Simulation summary

γ′-trinickel aluminide, +0.8% (001) biaxial strain | optB86b-vdW+SOC | DOS within ~0.2 eV of EF: 0.930 states/eV per atom | highest spin moment of any atom: 0.237 μB | highest atom-resolved orbital moment mL in absolute value: 0.015 μB [experimental value: unstrained Ni3Al (cubic Cu3Au type (L1_2), Pm-3m): ordered moment = 0.075 μB (for Ni, magnetisation)]
AlCoIrNi in Pmmm, No. 47 | HISS (remark: doubtful: it relaxed to a cell whose proportions differ from the given one's by over 8%) | DOS within ~0.2 eV of EF: 0.252 states/eV per atom | spin polarization near EF: -25.30 % | VRH shear modulus G: 56.52 GPa | VRH-averaged elastic modulus E: 153.4 GPa | highest spin moment of any atom: 2.097 μB | Poisson's ratio from the Hill-averaged bulk and shear moduli: 0.357
CNb₂Zr in Cmmm, No. 65 | r2SCAN meta-GGA | DOS within ~0.2 eV of EF: 0.554 states/eV per atom | average band velocity magnitude at EF: 3.521 10⁵ m/s | Drude ħω_p (rms average over x, y and z): 3.966 eV | ρ0λ averaged over transport directions: 14.64 10⁻¹⁶ Ω m²
La2PdIrMg4 in Amm2 | r2SCAN meta-GGA | DOS within ~0.2 eV of EF: 0.559 states/eV per atom